Formula  Space group  Case  lab value  Functional  Remark  Result
δ-NW  -  (11-20) facet, 11.4 Å slab  -  GGA-PBEsol  -  surface energy 2.06 J/m2
rhombohedral Ba2N  R-3m, rhombohedral  (11-20) facet, 5.9 Å slab  -  r²SCAN  -  mean distance to the nearest neighbour 2.480 Å; distance between the film's outermost nuclei 4.226 Å; shortest distance between two atoms 2.399 Å
orthorhombic CuInSSe  Pmm2, orthorhombic  neutral V_In defect, 32-atom supercell, elemental reference states  -  MS2  doubtful: it includes the strain energy of another functional's geometry  formation energy 2.46 eV
perovskite KMgF3  Pm-3m  Zn substituting for Mg, 1 in 7  -  MACE-MPA-0 (machine-learned potential)  -  substitution energy 3.64 eV
tetragonal NiO  P42/mmc, tetragonal  (101) facet, 9.7 Å slab  -  GGA-PBEsol  -  mean distance to the nearest neighbour 1.831 Å; distance between the film's outermost nuclei 8.400 Å; shortest distance between two atoms 1.766 Å
sillimanite (Al2O5Si)  -  neutral Si_Al defect (6-fold site), 32-atom supercell  undoped Al2O5Si (Pnma): band gap = 9.1 eV (single crystal, XPS valence edge plus core-level electron energy loss onset)  LAK  -  calculated widest gap near the Fermi level 5.828 eV; calculated gap between filled and empty levels 0.000 eV
NiPt  R-3m  (11-20) surface, 5.3 Å film  -  MEAM (force field)  -  surface energy 2.11 J/m2
zinc blende ClCu  -  (110) facet, 17.3 Å slab  bulk ClCu (zincblende, F-43m): band gap = 3.4 eV  PBE+D3(BJ)  doubtful: the cells may differ in a second way, such as a distortion that only some of them made, so their differences needn't come from the stated change  calculated band gap 1.56 eV